Simulation summary

r2SCAN run on CrCoSiP in P2₁ finished: magnetic moment = 0.0 μB/atom
HSE06 run on Sr₂HfO₄ (strontium hafnium oxide) in Pbam finished: calculated least direct gap = 5.00 eV
r2SCAN run on EuTiN₂ (europium titanium nitride) in Fd3̄m finished: shear modulus = 122 GPa, Young's modulus = 302 GPa
r²SCAN+rVV10 run on Cs₂MgI₂Br₂ in Pnma finished: calculated band gap = 4.7 eV
r²SCAN+rVV10 run on PbBr₂ (lead bromide) in Fm3̄m finished: formation energy = -1.0 eV/atom [lab value: PbBr2 (Pnma): formation enthalpy = -278.7 kJ/mol, or -0.9628 eV/atom (standard enthalpy quoted from a thermochemical table)]
HSE06 run on Y₂GeI₂ in R3̄m finished: calculated band gap = 0.6 eV
r2SCAN run on KLi₆IrO₆ (potassium lithium iridium oxide) in R3̄m finished: density = 4.48 g/cm³, energy above competing phases = -2 meV/atom, cohesive energy = 4.22 eV/atom
r2SCAN run on NaMoN2 in R3m finished: calculated band gap = 0.0 eV
r²SCAN+rVV10 run on Cd3MnSe4 in P-43m finished: volume = 27 Å³/atom
r2SCAN run on LiCuPt2O6 in Cm finished: magnetic moment = 0.0 μB/atom
LDA run on CsAgPtCl6 in F-43m finished: formation energy = -1.0 eV/atom
r²SCAN+rVV10 run on BeHF in Cmcm finished: magnetic moment = 0.0 μB/atom
GW (G0W0 from r²SCAN) run on Ba₂InTaO₆ (barium indium tantalum oxide) in Fm3̄m finished: calculated band gap = 6.4 eV
r2SCAN run on GdAgF₄ (gadolinium silver fluoride) in I4₁/amd finished: energy to give off F2 = 4.32 eV per molecule, mass that the first step gives off as F2 = 2.8 %
r2SCAN run on BaAu2Se2 in Fmmm finished: density = 8.55 g/cm³, energy above competing phases = 52 meV/atom, cohesive energy = 3.75 eV/atom
r²SCAN+U+rVV10 run on Co₂(PO₄)F in C2/c finished: density = 4.52 g/cm³, energy above competing phases = 57 meV/atom
r²SCAN+rVV10 run on La₂MnC₆Sb in R3m finished: largest atomic moment = 3.59 μB, magnetisation = 0.00 T, size of the spin polarisation at Fermi level = 0.0 %, lead of parallel spins over the best other order = -68 meV per magnetic atom
r2SCAN run on LaTiSe₃ (lanthanum titanium selenide) in Cmcm finished: density = 5.89 g/cm³, energy above competing phases = 15 meV/atom, cohesive energy = 5.08 eV/atom
r²SCANh run on rock-salt ThN in Fm-3m finished: magnetic moment = 0.0 μB/atom
PBE run on BaPr₂MnS₅ (barium praseodymium manganese sulfide) in I4/mcm finished: formation energy = -1.8 eV/atom
PBE run on Ti-Ni-Al compound Ti₃Ni₄Al in P4/mmm finished: volume = 13 Å³/atom
r2SCAN run on TlAlF4 in P4/mmm finished: formation energy = -3.3 eV/atom
r2SCAN run on Cu2CdSe6 in P21/c finished: volume = 21 Å³/atom
r2SCAN run on Li₄HgAs₂Se₈ in P4̄ finished: electronic permittivity by r2SCAN = 6.30
r2SCAN run on Ba₂Be₃O₅ (barium beryllium oxide) in P4̄2₁m finished: density = 4.33 g/cm³, energy above competing phases = 118 meV/atom, cohesive energy = 5.78 eV/atom
r2SCAN run on Th-Ni-Pt compound ThNiPt₂ in Pnma finished: density = 15.77 g/cm³, energy above competing phases = 49 meV/atom, cohesive energy = 6.44 eV/atom, states at Fermi level = 0.53 per eV per atom
r2SCAN run on ThNi2B2 in C2/c, no spin finished: volume = 13 Å³/atom
r2SCAN run on La-U-Pt-In compound La₃U₂Pt₂In₄ in Pbam (remark: the magnetic order is undecided) finished: largest atomic moment = 2.54 μB, magnetisation = 0.00 T, size of the spin polarisation at Fermi level = 0.0 %, lead of parallel spins over the best other order = -7 meV per magnetic atom
PBE run on SrNdTi₂O₆ (strontium neodymium titanium oxide) in Pmn2₁ finished: formation energy = -3.2 eV/atom
r²SCAN+rVV10 run on PBr₂Cl in P1̄ finished: volume = 30 Å³/atom
r2SCAN run on Li4MgNiSn2 in P-4m2 finished: shear modulus = 34 GPa, Young's modulus = 83 GPa
PBE+U run on Cd₂MnUO₆ (cadmium manganese uranium oxide) in C2/c finished: magnetic moment = 0.0 μB/atom